| Compound | Space group | Case | Method | Remark | Result | experiment |
|---|---|---|---|---|---|---|
| YHfNi4Ga2 | P-6m2, No. 187 | - | HISS+SOC | - | theoretical E_gap 0.00 eV | - |
| L10 NbIr | - | +1.6% biaxial strain in the (110) plane | r²SCAN+SOC | - | electronic DOS in a window of about ±0.2 eV centered on the Fermi energy 0.823 states/eV per atom; ⟨vF⟩ 5.997 10⁵ m/s | - |
| SrCd3O4 | Pm-3m | - | r2SCAN | - | lowest zone-centre optic mode frequency (negative when imaginary) 97.70 1/cm | - |
| YRh2GaBC | Fmm2, No. 42 | - | r2SCAN | - | electronic DOS in a window of about ±0.4 eV centered on the Fermi energy 0.371 states/eV per atom; maximum zone-centre phonon frequency ω_max of the modelled cell 1071 1/cm | - |
| LaZrSi | P4/nmm, No. 129 | - | r2SCAN | - | a-axis lattice constant 4.320 Å; lattice parameter c 8.081 Å; ρ 5.687 g/cm3; average distance from each atom to its closest neighbor 2.971 Å | - |
| WGeSi | P-62m | - | HSE06 | - | theoretical E_gap 0.00 eV | - |
| HfZrS4 | C2/m | -3% uniaxial strain along [010] | PBEsol on HSE06 bands + SOC | doubtful | direction-averaged μe at 300 K 60.45 cm²/(V s); μn (∥ stress, 300 K) 104.1 cm²/(V s); electron mobility μe at 300 K averaged over directions normal to the stress axis 38.63 cm²/(V s); directionally averaged hole mobility at 300 K 61.80 cm²/(V s); hole mobility parallel to the applied stress at 300 K 115.1 cm²/(V s); average μh normal to the stress axis at 300 K 35.14 cm²/(V s) | - |
| CsRb5Au4I2 | C2, No. 5 | - | PBEsol | doubtful | hole effective mass mh* harmonically averaged over directions 1.790 m0 | - |
| GaAl6P7 | I-4m2 | - | r2SCAN | - | theoretical minimum direct energy gap 1.945 eV | - |
| AcAg2BSe2S2 | C2, No. 5 | - | SevenNet-0 (machine-learned potential) | - | bulk elastic modulus 54 GPa | - |
| Al2PSb | Pmc21, No. 26 | +2.4% uniaxial strain along [001], other dimensions held | r²SCAN+D3(BJ)-ATM | doubtful | low-frequency dielectric constant 11.0 | - |
| Li5CuO4 | C2/m, No. 12 | -1% biaxial strain in the (100) plane | HSE06 | - | theoretical E_gap 2.78 eV | - |
| YAlO2S | P4mm, No. 99 | - | MACE-MPA-0 (machine-learned potential) | - | formation energy from the elements -2.88 eV per atom | - |
| Mg2GeO4 | Fd-3m | - | r2SCAN | - | lowest zone-centre optic mode frequency (negative when imaginary) 212.3 1/cm; mean high-frequency relative permittivity 3.168; n∞ (orientational average) 1.780; signed birefringence (nε − nω) 0.000 | refractive index 1.769 (powder, at 589 nm, grain immersion in white light) |
| NiCo3 | Pm-3m | - | r2SCAN | - | ρ 9.142 g/cm3; average distance from each atom to its closest neighbor 2.473 Å; a-axis lattice constant 3.497 Å; mean bond length between the Ni site and its 12 nearest neighbours 2.473 Å | - |
| K5PS | P4/mmm, No. 123 | - | r2SCAN | doubtful | hole effective mass mh* harmonically averaged over directions 0.813 m0 | - |